DFT results

Q: What does hybrid DFT (HSE06) give for Rb2TeSeS4 (space group P1, triclinic) (under uniaxial strain of -1.2% in the [001] direction)?
A: The lattice parameter a is 6.367 angstrom, the lattice parameter b is 6.269 angstrom, the c lattice constant is 7.269 angstrom, the ρ is 3.228 g/cm³, the mean NN distance is 2.465 angstrom and the shortest Te–neighbor distance in the first coordination shell is 2.641 angstrom.

Task: estimate the r2SCAN+D3(BJ) result for Pt5SSe4Te5 (space group P3m1, trigonal) (+0.5% biaxial strain parallel to (0001)).
Answer: lattice parameter a 3.908 angstrom, c lattice constant 25.16 angstrom, ρ 9.790 g/cm³, mean NN distance 2.602 angstrom, shortest Se–neighbor distance in the first coordination shell 2.552 angstrom and longest Se–neighbour distance in the first coordination sphere 2.586 angstrom

Q: What does DFT (r2SCAN) give for TaNiB (space group Cmcm, orthorhombic) (under 4 GPa)?
A: The lattice parameter a is 3.249 angstrom, the lattice parameter b is 13.15 angstrom, the c lattice constant is 3.039 angstrom, the ρ is 12.81 g/cm³, the mean NN distance is 2.127 angstrom and the shortest B–neighbor distance in the first coordination shell is 1.783 angstrom.

Q: What does DFT (r2SCAN) give for TaNiGa (space group P-62m, hexagonal) (-2% biaxial strain parallel to (0001))?
A: The lattice parameter a is 6.168 angstrom, the c lattice constant is 3.783 angstrom, the ρ is 12.37 g/cm³, the mean NN distance is 2.439 angstrom, the shortest Ga–neighbor distance in the first coordination shell is 2.349 angstrom and the longest Ga–neighbour distance in the first coordination sphere is 2.446 angstrom.

Task: estimate the DFT-PBEsol result for VAlO3 (space group P63/mmc) (spins parallel).
Answer: lattice parameter a 3.076 angstrom, c lattice constant 11.75 angstrom, ρ 4.344 g/cm³ and mean NN distance 1.889 angstrom

In experiments on GaS (R-3m), a = 3.605, c = 23.45 Å (3-layer polytype, powder X-ray diffraction). In experiments on GaS (hexagonal (lamellar), P63/mmc), the density is 3.86 g/cm³.
Q: What does HSE06+D3 give for gallium monosulfide (GaS) (space group R-3m, rhombohedral)?
A: The lattice parameter a is 3.592 angstrom, the c lattice constant is 23.70 angstrom, the ρ is 3.830 g/cm³, the mean NN distance is 2.330 angstrom, the shortest Ga–neighbor distance in the first coordination shell is 2.330 angstrom and the longest Ga–neighbour distance in the first coordination sphere is 2.450 angstrom.

Q: What does DFT (r2SCAN) give for CuNiO2 (space group I4_122, tetragonal)?
A: The lattice parameter a is 4.022 angstrom, the c lattice constant is 10.07 angstrom, the ρ is 6.290 g/cm³, the mean NN distance is 1.885 angstrom, the shortest O–neighbor distance in the first coordination shell is 1.870 angstrom and the longest O–neighbour distance in the first coordination sphere is 1.929 angstrom.

Task: estimate the HSE06+D3 result for In3Al3Se2Te4 (space group Cm, monoclinic).
Answer: lattice parameter a 18.88 angstrom, lattice parameter b 4.053 angstrom, c lattice constant 10.59 angstrom, ρ 4.671 g/cm³, mean NN distance 2.628 angstrom and angle between the a and c axes of the conventional cell 106.3 deg

Measurements on Li3PO4 (Pnma) find a = 10.461, b = 6.111, c = 4.921 Å (diffraction, on the paper's own axes). Measurements on unstrained Li3PO4 (orthorhombic (S1_2), Pnma) find a density of 2.45 g/cm³.
Task: estimate the DFT (r2SCAN) result for gamma-lithium orthophosphate (+1% biaxial strain parallel to (010)).
Answer: lattice parameter a 10.55 angstrom, lattice parameter b 6.041 angstrom, c lattice constant 4.955 angstrom, ρ 2.436 g/cm³, mean NN distance 1.689 angstrom and shortest O–neighbor distance in the first coordination shell 1.542 angstrom

Q: What does DFT (r2SCAN) give for Ti4NiRh (space group P4/mmm, tetragonal) (-2% biaxial strain parallel to (001))?
A: The lattice parameter a is 2.968 angstrom, the c lattice constant is 9.970 angstrom, the ρ is 6.674 g/cm³, the mean NN distance is 2.631 angstrom, the shortest Rh–neighbor distance in the first coordination shell is 2.660 angstrom and the longest Rh–neighbour distance in the first coordination sphere is 2.660 angstrom.

Q: What does DFT (r2SCAN) give for ScCrO4 (space group I4_1/amd, tetragonal) (non-spin-polarized)?
A: The lattice parameter a is 6.789 angstrom, the c lattice constant is 6.089 angstrom, the ρ is 3.809 g/cm³ and the mean NN distance is 1.771 angstrom.

Q: What does DFT-PBEsol give for RhCoRu2Ni2 (space group Cm, monoclinic) (under 4 GPa)?
A: The lattice parameter a is 5.191 angstrom, the lattice parameter b is 8.249 angstrom, the c lattice constant is 6.751 angstrom, the ρ is 11.27 g/cm³, the mean NN distance is 2.499 angstrom and the shortest Rh–neighbor distance in the first coordination shell is 2.541 angstrom.

Task: estimate the r2SCAN+rVV10 result for ZrVPt2Se8 (space group P2/m, monoclinic).
Answer: lattice parameter a 6.219 angstrom, lattice parameter b 3.671 angstrom, c lattice constant 11.78 angstrom, ρ 7.188 g/cm³, mean NN distance 2.545 angstrom and angle between the a and c axes of the conventional cell 91.50 deg

As measured, unstrained Zn3N2 (cubic D5_3 type, Ia-3) has a density of 6.22 g/cm³.
Task: estimate the DFT (r2SCAN) result for trizinc dinitride (Zn3N2) (space group Fmmm, orthorhombic) (under uniaxial strain of -1.2% in the [001] direction).
Answer: lattice parameter a 4.378 angstrom, lattice parameter b 4.391 angstrom, c lattice constant 12.07 angstrom, ρ 6.416 g/cm³, mean NN distance 1.942 angstrom and shortest Zn–neighbor distance in the first coordination shell 1.828 angstrom

Q: What does r2SCAN+D3(BJ) give for C2CuN2Se2 (space group C2/m) (at 0.5 GPa)?
A: The lattice parameter a is 11.97 angstrom, the lattice parameter b is 3.519 angstrom, the c lattice constant is 5.775 angstrom, the ρ is 3.752 g/cm³ and the mean NN distance is 1.535 angstrom.

When WO3 (monoclinic, P21/c) is measured, a = 7.297, b = 7.528, c = 7.68 Å (powder, P21/n setting, XRD Rietveld refinement, on the paper's own axes). When unstrained WO3 (γ, monoclinic, distorted ReO3 type, P21/c) is measured, the density is 7.21 g/cm³ (295 K).
Q: What does DFT-PBEsol give for monoclinic WO3 (space group P21/c) (+1.5% biaxial strain in the (010) plane)?
A: The lattice parameter a is 7.757 angstrom, the lattice parameter b is 7.486 angstrom, the c lattice constant is 10.94 angstrom, the ρ is 6.844 g/cm³, the mean NN distance is 1.808 angstrom and the shortest W–neighbor distance in the first coordination shell is 1.780 angstrom.